orthorhombic CuGeO3, Mn_{Cu}, 1-in-6 replacement | HSE06 (remark: not the ground state) | calculated widest gap near the Fermi level 2.579 eV | calculated gap between filled and empty levels 0.099 eV | net spin moment of the cell 10 μB | largest spin moment on one atom 4.051 μB; vs lab value: undoped CuGeO3 (orthorhombic chain germanate, Pmma): band gap 3.5 eV (optical absorption)
MgCdSi2P4 (I-4), B substituting for Si (site 1 of 2), 1 in 8 | HSE06 | calculated widest gap near the Fermi level 1.896 eV | calculated gap between filled and empty levels 0.000 eV
HfNH (F-43m, No. 216), As_{N}, 5% As-doped | r2SCAN | calculated widest gap near the Fermi level 1.858 eV | calculated gap between filled and empty levels 1.858 eV
Rb2CaZnF6 (Fm-3m) | HSE06 | calculated widest gap near the Fermi level 8.003 eV | calculated gap between filled and empty levels 8.003 eV
Sc2GaAl3N6 (P4mm, No. 99), Ca_{Sc} (site 1 of 2), 1-in-8 replacement | PBEsol | calculated widest gap near the Fermi level 0.600 eV | calculated gap between filled and empty levels 0.000 eV
AgHg2AlSe4 (I-42m, No. 121), Ga_{Hg}, 1-in-8 replacement | HSE06 | calculated widest gap near the Fermi level 0.882 eV | calculated gap between filled and empty levels 0.000 eV
SrCaNI (R3m) | DD-RSH-CAM | calculated widest gap near the Fermi level 3.576 eV | calculated gap between filled and empty levels 3.576 eV
TiSi4C5 (Imm2, No. 44) | LDA | calculated widest gap near the Fermi level 1.234 eV | calculated gap between filled and empty levels 1.234 eV
Cu2Nb8O21 (C2/m, No. 12) | DD-RSH-CAM | calculated widest gap near the Fermi level 3.281 eV | calculated gap between filled and empty levels 3.281 eV; vs lab value: band gap 1.65 eV (powder, UV-vis diffuse reflectance)
Na4AgCuP2 (C2/m, No. 12) | HSE06 | calculated widest gap near the Fermi level 1.357 eV | calculated gap between filled and empty levels 1.357 eV
InS (Pnnm, No. 58), Hg_{In}, 1-in-16 replacement | r2SCAN | calculated widest gap near the Fermi level 1.361 eV | calculated gap between filled and empty levels 0.000 eV; vs lab value: undoped InS (orthorhombic, Pnnm): band gap 1.9 eV
KSb4F13 (I-4, No. 82), neutral V_{F} (site 3 of 4), 36-site supercell | r2SCAN+D3(BJ)-ATM | calculated widest gap near the Fermi level 2.337 eV | calculated gap between filled and empty levels 1.630 eV
In8PAs3Sb4 (Pmm2, No. 25), Cd_{In} (site 5 of 8), 6.25% Cd-doped | HSE06 | calculated widest gap near the Fermi level 0.294 eV | calculated gap between filled and empty levels 0.000 eV
AgNCO (P21/m, No. 11), As_{O}, 1-in-8 replacement | r2SCAN+D4 | calculated widest gap near the Fermi level 0.802 eV | calculated gap between filled and empty levels 0.178 eV
Ag2AuGaF6 (C2/m, No. 12) | r2SCAN | calculated widest gap near the Fermi level 1.610 eV | calculated gap between filled and empty levels 1.610 eV
HfSiO4 (I41/amd) | DD-r2SCANH | calculated widest gap near the Fermi level 8.617 eV | calculated gap between filled and empty levels 8.617 eV; vs lab value: HfSiO4 (amorphous): band gap 6.0 eV
Li3NbO4 (I-43m, No. 217), Zn_{Nb}, 1-in-4 replacement | HSE06 | calculated widest gap near the Fermi level 3.237 eV | calculated gap between filled and empty levels 0.000 eV | net spin moment of the cell 3 μB | largest spin moment on one atom 0.633 μB
Cu2ZnBr4 (P-42m, No. 111) | HSE06 | calculated widest gap near the Fermi level 2.768 eV | calculated gap between filled and empty levels 2.768 eV
LaNbO4 (I41/a), Ga substituting for Nb, 1 in 8 | r2SCAN+D3(BJ)-ATM | calculated widest gap near the Fermi level 4.174 eV | calculated gap between filled and empty levels 0.000 eV; vs lab value: undoped LaNbO4 (monoclinic fergusonite, C2/c): band gap 4.35 eV (powder, UV-vis diffuse reflectance)
Sc3In2AlN6 (P-3m1, No. 164) | rSCAN | calculated widest gap near the Fermi level 1.892 eV | calculated gap between filled and empty levels 1.892 eV
ZrSn2S2Se4 (P3m1, No. 156), Pb_{Sn} (next to 3 S and 3 Se), 1-in-8 replacement | SCAN0 (remark: doubtful) | calculated widest gap near the Fermi level 1.274 eV | calculated gap between filled and empty levels 1.274 eV
MgLa2SnO6 (R-3, No. 148), Ba_{La}, 1-in-6 replacement | HSE06 | calculated widest gap near the Fermi level 5.331 eV | calculated gap between filled and empty levels 0.000 eV | net spin moment of the cell 1 μB | largest spin moment on one atom 0.212 μB
InGaAl5P7 (R3m, No. 160), neutral V_{Al} (site 2 of 5), 42-site supercell | r2SCAN (remark: doubtful) | calculated widest gap near the Fermi level 0.885 eV
CdZnSe2 (Pmn21, No. 31), neutral V_{Se} (next to 3 Cd and 1 Zn), 32-site supercell | HSE06 | calculated widest gap near the Fermi level 2.417 eV | calculated gap between filled and empty levels 2.417 eV; vs lab value: undoped CdZnSe2 (alloy, F-43m): band gap 2.1 eV (experimental value quoted from Adachi's 2009 compilation)